First-principles data

Within PBEsol+SOC, MoTlO4 in Cmmm is found to have a density of states within about 0.2 eV of the Fermi energy of 0.165 states/eV per atom, a maximum atom-resolved spin moment of 0.769 μ_B and a magnitude of the largest atomic orbital magnetic moment of 0.030 μ_B.
GdCoSn2 in Cmmm was studied in DFT (PBEsol), where its theoretical density equals 8.751 g/cm3, its mean NN distance equals 2.655 Å, its unit-cell edge length a equals 4.397 Å, its unit-cell parameter b equals 18.13 Å, its unit-cell edge length c equals 4.319 Å and its average distance from the Sn site to its first coordination shell equals 2.581 Å.
Within PET-OMAD-S (machine-learned potential), Hg3BeS4 in R3m (remark: without LO-TO splitting) is found to have a highest-frequency Γ mode without LO–TO splitting of 604 1/cm.
Ag2FeSiS4 in Pc (spins up-up-down-down) was studied in AM05, where its net spin moment equals 0.00 μ_B/atom.
Within HSE06 hybrid DFT, MgNi6Ga in P4/mmm is found to have a frequency of the lowest Γ-point optical mode (negative values denote imaginary frequencies) of 141.2 1/cm.
Within HSE06 hybrid DFT, Hf3TiCr2Si4 in Amm2 (-1% uniaxial strain along [100]) is found to have a density of states within about 0.2 eV of the Fermi energy of 0.282 states/eV per atom, an E_strained − E_unstrained of 0.989 meV atom⁻¹ and a uniaxial stress σ (positive in tension) of -2.113 GPa.
BeMg4S5 in R3m was studied in DFT (PBEsol), where its ΔE_f equals -1.28 eV/atom.
Ga5NPAs3 in Imm2 was studied in DFT-LDA (remark: doubtful: the gap is so narrow that the bands may be crossed or inverted), where its calculated minimum direct band gap equals 0.050 eV.
Within r2SCAN meta-GGA, Sr3Ga2As4 in C2/m (+1% uniaxial strain along [010], other dimensions held) is found to have a density of states within about 0.2 eV of the Fermi energy of 0.054 states/eV per atom, an E_strained − E_unstrained of 0.664 meV atom⁻¹ and a uniaxial stress σ (positive in tension) of 0.894 GPa.
MgNiSn2O6 in R3 (spins ferromagnetic) was studied in MS2, where its net spin moment equals 0.20 μ_B/atom.
PtNi3Ge2 in P-6m2 was studied in PET-OMat-S (machine-learned potential), where its c11 equals 210.0 GPa, its c12 equals 248.4 GPa, its c13 equals 110.4 GPa, its c33 equals 214.1 GPa and its c44 equals 15.77 GPa.
In3Al2GaN5As in Cm (-1.5% uniaxial strain along [010], other dimensions held) was studied in MACE-MPA-0 (machine-learned potential), where its E_strained − E_unstrained equals 1.729 meV atom⁻¹ and its uniaxial stress σ (positive in tension) equals -2.506 GPa.
Within HSEsol, PtCo3Ni in R3m (+0.75% uniaxial strain along [010]) is found to have a calculated VBM–CBM gap of 0.00 eV.
CaLaSn4 in F-43m was studied in HSE06 hybrid DFT, where its ΔE_f equals -0.41 eV/atom.
Within optPBE-vdW, Li2TeS4 in I-42m is found to have a calculated minimum direct band gap of 1.607 eV.
Within SevenNet-0 (machine-learned potential), Mg2Au10AlGa in P-4m2 is found to have a mean atomic volume of 18.9 Å^3/atom.
HfCrAu6 in P4/mmm was studied in r2SCAN-L (remark: not the ground state), where its ΔE_f equals -0.09 eV/atom.
Within CHGNet 0.3.0 (machine-learned potential), Sc4SnSe3 in Cmmm (-2.25% biaxial strain in the (010) plane, other dimensions held) is found to have an E_strained − E_unstrained of 12.00 meV atom⁻¹ and a direction-averaged in-plane stress σ_ip (positive for tension) of -4.233 GPa.
Within PBEsol+DMFT, CuCN2 in P63/mmc is found to have a largest long-lived d-shell local moment in the paramagnetic state of 0.039 μ_B, a max. d-shell μ_inst of 0.488 μ_B and a quasiparticle mass enhancement 1/Z of 1.026.
Within WC, Mg2Cd3ZnS6 in P2/m is found to have a calculated VBM–CBM gap of 0.16 eV.
AlB5N3Sb3 in Amm2 was studied in rev-vdW-DF2, where its mean atomic volume equals 15.0 Å^3/atom.
Within HSE06+D3, C2N4O4Te3 in C2/c (+3% uniaxial strain along [100]) is found to have a calculated minimum direct band gap of 1.310 eV.
Experiment gives unstrained Ag3Sn (Pmmn) a volume of 18.49 Å³/atom (diffraction). Within PET-OMat-S (machine-learned potential), Ag3Sn in P63/mmc (-1.6% biaxial strain in the (10-10) plane) is found to have a mean atomic volume of 19.3 Å^3/atom.
Cs2RbCoO6 in Fm-3m was studied in DFT-LDA (remark: doubtful: the run may have ended in a false, metastable or unconverged electronic or spin state), where its density of states within about 0.2 eV of the Fermi energy equals 1.504 states/eV per atom, its spin polarization near E_F equals -11.63 % and its maximum atom-resolved spin moment equals 1.709 μ_B.